| formula | space group | case | method | remark | result | expt. |
|---|---|---|---|---|---|---|
| Al4SnSb | P4/mmm | - | DFT (PBEsol) | - | resistivity times mean free path, ρλ (along c) 6.755 10⁻¹⁶ Ω m² | - |
| TaV2C | Cmcm | - | SevenNet-l3i5 (machine-learned potential) | - | bulk modulus 238 GPa | - |
| ZrRuSe | F-43m | on the lattice of ZrRuTe | SCAN+rVV10 | - | density of states within about 0.2 eV of the Fermi level 0.208 states/eV per atom; mean Fermi velocity 2.407 10⁵ m/s | - |
| PtGeS2Se | C2/m | - | optB88-vdW | - | volume 23.3 Å³/atom | - |
| BeAu2SiTe4 | I-4 | - | TASK | doubtful | mean electron mass 0.10 m_e | - |
| Ti3SnN2 | P6_3/mmc | - | DFT (PBEsol) | - | elastic constant C33 313.2 GPa; elastic constant C44 110.7 GPa; Poisson's ratio (Hill average) 0.267; longitudinal speed of sound in a polycrystal 6.892 km/s; transverse speed of sound in a polycrystal 3.885 km/s; elastic Debye temperature 556.5 K | - |
| tungsten digermanide | I4/mmm | +1.5% uniaxial strain along [100], other dimensions held | BEEF-vdW | - | lowest optical phonon at the zone centre (negative if imaginary) 158.3 cm⁻¹ | - |
| TiGeO4 | Cmmm | at 10 GPa | DFT (PBEsol) | without LO-TO splitting | top optical phonon 849 cm-1 | - |
| wurtz-stannite Cu2CdSiS4 | - | at 7.5 GPa | hybrid DFT (HSE06) | - | volume 17.9 Å³/atom | Cu2CdSiS4 (Pmn21) at ambient pressure: volume 19.24 Å³/atom (diffraction) |
| Mg3ZnO4 | P4/mmm | -3% uniaxial strain along [100] | DFT (PBEsol) | - | energy relative to the unstrained cell 8.352 meV/atom; uniaxial stress, positive in tension -9.222 GPa | - |
| monoclinic copper germanium sulfide | Cc | +0.5% biaxial strain in the (010) plane | DFT (r2SCAN) | - | energy relative to the unstrained cell 0.437 meV/atom; mean in-plane stress, positive in tension 0.763 GPa | - |
| NbRh2Al | P4/mmm | - | DFT (PBEsol) | - | resistivity times mean free path, ρλ (mean over directions) 8.247 10⁻¹⁶ Ω m²; resistivity times mean free path, ρλ (in the basal plane) 8.216 10⁻¹⁶ Ω m²; resistivity times mean free path, ρλ (along c) 8.311 10⁻¹⁶ Ω m²; Poisson's ratio (Hill average) 0.287; longitudinal speed of sound in a polycrystal 6.335 km/s; transverse speed of sound in a polycrystal 3.462 km/s | - |
| CrSn4 | Im-3m | on the lattice of CrAl4 | DFT (r2SCAN) | - | net moment 0.40 μB/atom | - |
| selenium | Cmme | - | DFT (LDA) | - | volume 26.7 Å³/atom | Se (P21/c): volume 30.28 Å³/atom (diffraction) |
| Al3BP3As | Pmm2 | +1.5% biaxial strain in the (001) plane, other dimensions held | DFT (r2SCAN) | - | lowest optical phonon at the zone centre (negative if imaginary) 105.9 cm⁻¹ | - |
| HgGa4Bi4Se | R3m | - | DFT (PBEsol) | doubtful: two programs disagree under PBEsol | lattice thermal conductivity along the c axis at 300 K 1.777 W/(m K) | - |